## AlB2-type tungsten diboride
MACE-MPA-0 (machine-learned potential) results
average volume per atom: 8.8 Å^3/atom
measured: volume = 8.03 Å³/atom (diffraction)

## monoclinic IrPtS2Te2 in Cm, No. 8, (001)-plane biaxial strain: +0.75%
PBE+D3(BJ) results
calculated band gap: 0.00 eV

## tetragonal tin cadmium sulfide SnCdS2 in P4/mmm, No. 123
r²SCAN results
average DOS within approximately ±0.2 eV of the Fermi level: 0.148 states/eV per atom

## Ruddlesden-Popper strontium orthotitanate in I4/mmm, No. 139, (110)-plane biaxial strain: -2%
PBE results
remark: doubtful
hole effective mass (harmonic mean over directions): 1.532 m_0

## rhombohedral intermetallic MgY4ScRu2 in R-3m, No. 166
PBE results
average volume per atom: 22.8 Å^3/atom

## In3GaP3As in R3m, -1% biaxial strain in the (0001) plane
PBE results
E_strained − E_unstrained: 2.079 meV atom⁻¹
average in-plane stress (tensile positive): -1.298 GPa

## orthorhombic Pb4C3Ge in Amm2, No. 38
PBE+D3(BJ) results
average DOS within approximately ±0.2 eV of the Fermi level: 0.188 states/eV per atom

## monoclinic gallium aluminum phosphide Ga3AlP4 in Cm, No. 8
GFN1-xTB (tight binding) results
average volume per atom: 22.2 Å^3/atom